- L21 Ni<sub>2</sub>VGa: PBE+D3 lattice constant a 5.733 Å; vs measured: a = 5.806 Å (diffraction)
- orthorhombic KV<sub>4</sub>O<sub>10</sub> in Cmcm: PBE+D3 lattice constant a 3.661 Å, lattice constant b 11.441 Å, lattice constant c 19.081 Å; vs measured: a = 3.678, b = 11.612, c = 18.633 Å (diffraction, on the paper's own axes)
- chalcopyrite AgAlS<sub>2</sub>: PBE0 lattice constant a 5.740 Å, lattice constant c 10.378 Å; vs measured: a = 5.707, c = 10.28 Å (chalcopyrite, 298 K)
- monoclinic Li<sub>2</sub>In<sub>2</sub>SiSe<sub>6</sub> in Cc: SCAN lattice constant a 12.739 Å, lattice constant b 7.429 Å, lattice constant c 12.681 Å, cell angle β 109.75 degrees; vs measured: a = 12.621, b = 7.379, c = 12.58 Å (single crystal, 296 K, single-crystal diffraction, on the paper's own axes)
- full-Heusler Co<sub>2</sub>MnSn: DFT (r2SCAN) lattice constant a 5.952 Å; vs measured: a = 5.991 Å (D0_3)
- hexagonal YAlO<sub>3</sub> in P6<sub>3</sub>/mmc: vdW-DF2 lattice constant a 3.518 Å, lattice constant c 11.625 Å; vs measured: a = 3.678, c = 10.52 Å (hexagonal)
- geikielite (MgTiO<sub>3</sub>) in R-3: r2SCAN+D3 lattice constant a 5.038 Å, lattice constant c 13.812 Å; vs measured: a = 5.054, c = 13.905 Å (geikielite, powder, 298 K, after cooling from 890 C, X-ray diffraction)
- tetragonal NaAlGe in P4/nmm: r2SCAN+D3 lattice constant a 4.119 Å, lattice constant c 7.276 Å; vs measured: a = 4.163, c = 7.415 Å (anti-PbFCl type, single crystal, single-crystal XRD)
- 211 MAX phase Ta<sub>2</sub>AlC: rev-vdW-DF2 lattice constant a 3.084 Å, lattice constant c 13.894 Å; vs measured: a = 3.07, c = 13.8 Å (MAX phase)
- cubic perovskite RbCaF<sub>3</sub>: BLYP lattice constant a 4.549 Å; vs measured: a = 4.45 Å (cubic perovskite)
- hexagonal ordered Mg<sub>0.75</sub>Cd<sub>0.25</sub> in P6<sub>3</sub>/mmc: PBE+D3 lattice constant a 6.216 Å, lattice constant c 4.938 Å; vs measured: a = 6.28, c = 5.08 Å (DO19)
- monoclinic Mg<sub>7</sub>Si<sub>4</sub>O<sub>14</sub>(OH)<sub>2</sub> in C2: r2SCAN+D3 lattice constant a 10.145 Å, lattice constant b 11.552 Å, lattice constant c 5.648 Å, cell angle β 126.41 degrees
- cubic LaB<sub>6</sub> in Pm-3m: BEEF-vdW lattice constant a 4.158 Å; vs measured: a = 4.153 Å (cubic, CsCl type)
- monoclinic Bi<sub>2</sub>Mo<sub>3</sub>O<sub>12</sub> in P2<sub>1</sub>/c: BLYP (remark: it relaxed far from the starting structure) lattice constant a 7.705 Å, lattice constant b 12.570 Å, lattice constant c 12.047 Å, cell angle β 108.02 degrees
- rock-salt BaO: DFT (r2SCAN) lattice constant a 5.576 Å; vs measured: a = 5.539 Å (NaCl type, 298 K)
- orthorhombic BeBr<sub>2</sub> in Ibam: DFT (PBE) lattice constant a 6.511 Å, lattice constant b 11.843 Å, lattice constant c 5.587 Å; vs measured: a = 5.569, b = 10.405, c = 5.543 Å (diffraction, on the paper's own axes)